{"compound": "MnZnTe2", "space_group": "R-3m", "method": "MACE-MPA-0 (machine-learned potential)", "single-crystal elastic constant C44 [GPa]": 25.53, "Poisson's ratio (Voigt–Reuss–Hill average)": 0.293, "longitudinal wave velocity of the polycrystalline aggregate [km s⁻¹]": 3.555, "S-wave velocity of the polycrystalline material [km s⁻¹]": 1.924, "Debye characteristic temperature from elastic data [K]": 220.9}
{"compound": "hcp Zn", "space_group": "P6₃/mmc", "experiment": "volume = 15.21 Å³/atom (diffraction)", "method": "rSCAN", "volume [A^3/atom]": 14.5}
{"compound": "VMo₃Se₅Te₃", "space_group": "P3m1", "method": "rev-vdW-DF2", "formation energy per atom [eV atom⁻¹]": -0.51}
{"compound": "α-Ti", "system": "+4.5% [11-20] uniaxial strain", "experiment": "unstrained Ti (P63/mmc): volume = 17.66 Å³/atom (diffraction)", "method": "PET-OMat-S (machine-learned potential)", "volume [A^3/atom]": 17.6}